When infinite-layer SrFeO2 in P4/mmm is calculated with PBE, the density of states N(E) averaged over approximately E_F ± 0.2 eV is 0.502 states/eV per atom, the Fermi velocity averaged over the Fermi surface is 3.198 10⁵ m/s, the spin polarisation near the Fermi level is -69.18 % and the largest atomic spin magnetic moment is 2.879 μ_B. In the lab, it shows an ordered moment of 3.6 μB (for Fe, 10 K, neutron powder diffraction).
When Ru2PtCuAl2 in P-4m2 is calculated with PBEsol, the atomic volume is 16 Å3/atom.
When monoclinic Co4Hf3Ni2Si6 in C2/m is calculated with PET-OMat-S (machine-learned potential), the frequency of the lowest Γ-point optical mode (negative values denote imaginary frequencies) is 87.44 cm⁻¹.
We ran PBE on PdNi in R-3m and found that its density of states N(E) averaged over approximately E_F ± 0.2 eV is 1.625 states/eV per atom, its Fermi velocity averaged over the Fermi surface is 2.797 10⁵ m/s, its spin polarisation near the Fermi level is -77.76 % and its largest atomic spin magnetic moment is 0.803 μ_B.
We ran PBEsol on PbSi2C2Sn in P3m1 and found that its E_form is 0.5 eV per atom.
We ran MACE-MPA-0 (machine-learned potential) on orthorhombic MoSi6W2 in C222 (sheared by +1.5% between the [001] and [010] axes) and found that its E_strained − E_unstrained is 1.798 meV atom⁻¹ and its shear stress is 2.843 GPa.
When orthorhombic AsF8Ta in Cmmm (at a pressure of 1.5 GPa) is calculated with HSE06@PBE, the theoretical smallest direct gap is 4.425 eV.
When monoclinic IrTe2 in C2/m (biaxially strained by -1% in the (001) plane) is calculated with PW91, the atomic volume is 25 Å3/atom. In experiments on unstrained IrTe2 (C2), the volume is 23.77 Å³/atom (100 K, diffraction).